Computed values

Crystal & Space group & Case & Functional & Remark & Highest optical phonon frequency at Γ [1/cm] & expt. \\
\hline
orthorhombic Y2HfIn2 & Immm, No. 71 & - & PBEsol & without LO-TO splitting & 186 & - \\
cubic HfVF6 & Fm-3m, No. 225 & same cell size and shape as HfNbF6 & MACE-MPA-0 (machine-learned potential) & without LO-TO splitting & 571 & - \\
trigonal Pd3PtAg2S6 & P-3m1, No. 164 & under 8 GPa & PBEsol & without LO-TO splitting & 370 & - \\
rhombohedral HfCuAg3Zn & R3m, No. 160 & - & PBEsol & without LO-TO splitting & 319 & - \\
trigonal platinum monogermanide (PtGe) & P3m1, No. 156 & - & PBEsol & without LO-TO splitting & 235 & - \\
1T-niobium(IV) selenide & - & +1.5% uniaxial strain parallel to [1-100] & vdW-DF-cx & without LO-TO splitting & 302 & - \\
trigonal Hf2ZrCN2 & P3m1, No. 156 & +3% uniaxial strain parallel to [11-20] & SevenNet-l3i5 (machine-learned potential) & without LO-TO splitting & 540 & - \\
Ti6Zn2C & P-62m & - & PBEsol & without LO-TO splitting & 598 & - \\
tetragonal ScNbMoGa & P4mm, No. 99 & - & HSE06 & without LO-TO splitting & 281 & - \\
hexagonal CaAlBiO & P63mc, No. 186 & - & r2SCAN & without LO-TO splitting & 780 & - \\
monoclinic ordered Ge0.875Si0.125 & Cm, No. 8 & shear strain of +4.5% between the [100] and [010] directions & GFN1-xTB (tight binding) & without LO-TO splitting & 313 & - \\
tetragonal ordered CsLiS0.5Se0.5 & P4mm, No. 99 & - & BLYP & without LO-TO splitting & 358 & - \\
rhombohedral KMg4Sb3 & R-3m, No. 166 & under biaxial strain of +3% in the (0001) plane, other dimensions fixed & PBEsol & without LO-TO splitting & 295 & - \\
ZnHfO3 & R3c & - & MACE-MPA-0 (machine-learned potential) & doubtful; without LO-TO splitting & 723 & - \\
AgMg2GaSe4 & I-42m & - & r2SCAN & without LO-TO splitting & 283 & - \\
orthorhombic silicon(IV) oxide (SiO2) & Ibam, No. 72 & - & r2SCAN & without LO-TO splitting & 1230 & SiO2 (P42/mnm): highest zone-centre phonon 966.2 cm⁻¹ (Raman) \\
monoclinic Bi3AsS2Se4 & Cm, No. 8 & - & MACE-MPA-0+D3(BJ) (machine-learned potential) & without LO-TO splitting & 254 & - \\
rhombohedral ZnPbF6 & R-3, No. 148 & +3% uniaxial strain parallel to [1-100] & AM05 & without LO-TO splitting & 502 & - \\
hexagonal TaRh3 & P63/mmc, No. 194 & same cell size and shape as WRh3 & r2SCAN & without LO-TO splitting & 272 & - \\
trigonal BTeF & P3m1, No. 156 & - & PET-MAD-S 1.6+D3(BJ) (machine-learned potential) & without LO-TO splitting & 1161 & - \\
orthorhombic ordered TiRh2Si0.5Ge0.5 & Cmmm, No. 65 & - & HSE06 & without LO-TO splitting & 369 & - \\
rhombohedral mercury monoxide (HgO) & R3m, No. 160 & same cell size and shape as CdO & r2SCAN & without LO-TO splitting & 396 & - \\
monoclinic AuBiO2 & C2/m, No. 12 & - & PBEsol & without LO-TO splitting & 645 & - \\
tetragonal Ca6AgAuAl4 & I4/mmm, No. 139 & same cell size and shape as Ca6AgAuIn4 & r2SCAN & without LO-TO splitting & 210 & - \\